Task: estimate the GGA-PBE result for B$_{3}$N$_{2}$As [I$\bar{4}$m2, #119] (-1.6% biaxial strain in the (001) plane).
Answer: volume 8.1 Å³/atom

Q: What does GGA-PBEsol give for TaWN$_{2}$ [P$\bar{6}$m2, #187]?
A: The volume is 10.3 Å³/atom.

Q: What does r²SCAN+D3(BJ) give for tetragonal GeO$_{2}$ (at 12 GPa)?
A: The electron effective mass is 0.28 m_e.

Task: estimate the PET-OMAD-S (machine-learned potential) result for AlBAs2 [R3m] (remark: without LO-TO splitting).
Answer: highest zone-center phonon 622 cm-1

Task: estimate the GGA-PBEsol result for Ga [Cmce].
Answer: electron-phonon coupling constant λ 0.425 and electrons' mean free path at 300 K 13.10 nm
Experiment gives it an electron–phonon coupling constant of 0.4 (α, by McMillan's formula, from measured Tc with mu* = 0.13).

Q: What does GGA-PBEsol give for HgTe [F$\bar{4}$3m, #216]?
A: The bulk modulus is 42 GPa.
Experimentally, it has a bulk modulus of 42.3 GPa (zincblende).

Task: estimate the GGA-PBEsol result for NbMoGe$_{4}$ [P4/mmm, #123].
Answer: volume 15.4 Å³/atom

Q: What does GGA-PBEsol give for AlB2-type YB$_{2}$ [P6/mmm, #191]?
A: The formation energy is -0.63 eV/atom.

Task: estimate the PBE+SOC result for AlB2-type NbB2 [P6/mmm] (+2% biaxial strain in the (11-20) plane).
Answer: density of states within about 0.2 eV of the Fermi level 0.361 states/eV per atom and mean Fermi velocity 7.887 10⁵ m/s

Q: What does WC give for LaZn [Pm$\bar{3}$m, #221]?
A: The formation energy is -0.21 eV/atom.
As measured, it has a formation enthalpy of -59.99 kJ/mol, or -0.3109 eV/atom (powder, 298 K, solution calorimetry in liquid tin).

Task: estimate the r²SCAN result for TiPt$_{2}$Al [P4mm, #99].
Answer: lowest optical phonon at the zone centre (negative if imaginary) 81.13 cm⁻¹

Q: What does GW (G0W0@PBEsol) give for NaCl?
A: The calculated smallest direct gap is 8.018 eV.
When it is measured, the band gap is 8.5 eV (rock-salt, approximate).

Task: estimate the GGA-PBEsol result for NiAs-type ZrTe.
Answer: density of states within about 0.2 eV of the Fermi level 0.357 states/eV per atom, Drude plasma energy (in the basal plane) 2.650 eV, resistivity times mean free path, ρλ (mean over directions) 34.48 10⁻¹⁶ Ω m², resistivity times mean free path, ρλ (in the basal plane) 35.80 10⁻¹⁶ Ω m² and resistivity times mean free path, ρλ (along c) 32.11 10⁻¹⁶ Ω m²

Q: What does HSE06@PBE give for KNaTe [P4/nmm, #129]?
A: The calculated smallest direct gap is 2.800 eV.

Task: estimate the DFT-LDA result for ScAlP$_{2}$ [P3m1, #156].
Answer: elastic constant C33 107.2 GPa, elastic constant C44 9.07 GPa, Poisson's ratio (Hill average) 0.402, longitudinal speed of sound in a polycrystal 6.272 km/s, transverse speed of sound in a polycrystal 2.543 km/s and elastic Debye temperature 304.2 K

Task: estimate the r²SCAN result for Au [Fm-3m] (+3% biaxial strain in the (110) plane, other dimensions held) (remark: doubtful).
Answer: energy relative to the unstrained cell 27.51 meV/atom